DFT results

WC gives L10 NiFe [P4/mmm] a magnetic moment of 1.58 μB/atom. When Fe0.5Ni0.5 (alloy, Fm-3m) is measured, the saturation moment per atom is 1.65 μB (magnetisation). PBEsol gives NbMoCo6 [P-6m2, hexagonal] (remark: doubtful) a magnetic moment of 0.00 μB/atom. revPBE predicts that W6PtCo [Pm-3, cubic] has a magnetic moment of 0.20 μB/atom. LDA gives Bi2RuFeO6 [R3, rhombohedral] (uniaxial [0001] strain of +3%) a magnetic moment of 0.40 μB/atom. revPBE gives AuCoIn [P6_3/mmc, hexagonal] a magnetic moment of 0.29 μB/atom. rVV10 predicts that H4FeMnO4 [P2/m, monoclinic] (remark: not the ground state) has a magnetic moment of 0.90 μB/atom. PBE gives A-type Pr2O3 [P-3m1] (-1% biaxial strain in the (10-10) plane) a magnetic moment of 0.80 μB/atom. PBE gives Cr6Ga2Al3 [P63mc] a magnetic moment of 0.00 μB/atom.